Simulation summary

1. Cu3AsS4 (Pmn21): r²SCAN formation energy -0.28 eV/atom [measured: formation enthalpy -179 kJ/mol (enargite, 298.15 K)]
2. tetragonal lithium pertechnetate (LiTcO4) (#82): r2SCAN+rVV10 formation energy -1.74 eV/atom
3. tetragonal Mg2VF6 (#136): r2SCAN+U formation energy -3.56 eV/atom
4. Tutton's salt Tl2Fe(SO4)2·6H2O: r2SCAN+U formation energy -1.30 eV/atom
5. hexagonal Ti10Sn3Sb3 (#189): r²SCAN formation energy -0.47 eV/atom
6. trigonal Sr4Ru2O9 (#150): r²SCAN formation energy -2.32 eV/atom
7. hexagonal LiSrAsO4 (#169): r²SCAN formation energy -2.34 eV/atom
8. hexagonal LuAuGe (#186): r²SCAN formation energy -0.82 eV/atom
9. monoclinic Li2CaI4 (#12): r2SCAN+rVV10 formation energy -1.55 eV/atom
10. cubic CrRh3 (#221): r²SCAN formation energy -0.15 eV/atom
11. monoclinic MnNi3Ga (#15): r²SCAN formation energy -0.28 eV/atom
12. Fe7Al12 (P-1): GGA-PBEsol formation energy -0.31 eV/atom
13. cubic manganese hexafluorozirconate (#225): r²SCAN formation energy -3.62 eV/atom
14. tetragonal Rh2CrSn (#139): OFR2 formation energy -0.33 eV/atom
15. monoclinic Ag2CdSiTeSe3 (#8): r2SCAN+rVV10 formation energy -0.34 eV/atom
16. tetragonal Na2NbH6 (#139): r²SCAN formation energy -0.21 eV/atom
17. tetragonal PrMnO4 (#141): r2SCAN+U formation energy -2.46 eV/atom
18. orthorhombic Pr4CoSn8 (#25): r²SCAN formation energy -0.63 eV/atom
19. Ti4AlN2 (Cmcm): r²SCAN formation energy -1.29 eV/atom
20. perovskite CaNiH3: r²SCAN formation energy -0.52 eV/atom
21. orthorhombic MoMnP (#62): r²SCAN formation energy -0.50 eV/atom
22. FeNiSi (Pnma): r²SCAN formation energy -0.27 eV/atom
23. tetragonal Cd4TeSeS2 (#121): r2SCAN+rVV10 formation energy -0.68 eV/atom
24. V5C2 (C2/c): r²SCAN formation energy -0.45 eV/atom
25. Ti3Zn2N (P4132): r²SCAN formation energy -0.84 eV/atom
26. α-sodium aluminum dioxide: r²SCAN formation energy -2.79 eV/atom [measured: NaAlO2 (Pna21): formation enthalpy -1133.1 kJ/mol, or -2.9359 eV/atom (298 K)]
27. Hg2Ge2AsP3 (C2): r²SCAN formation energy 0.00 eV/atom
28. tetragonal Ca8Zn3CoSi8O28 (#81): r2SCAN+U formation energy -3.06 eV/atom
29. Y2Ru3Ge5 (Ibam): r2SCAN+rVV10 formation energy -0.69 eV/atom
30. Pd3Cu5 (Cmmm): r²SCAN formation energy -0.10 eV/atom
31. 2H-MoSe2 (P63/mmc): r2SCAN+rVV10 formation energy -0.75 eV/atom [measured: formation enthalpy -234.2 kJ/mol, or -0.8091 eV/atom (powder, 298.15 K, fluorine-combustion calorimetry)]
32. rhombohedral Mg3CrO6 (#148): r²SCAN formation energy -2.34 eV/atom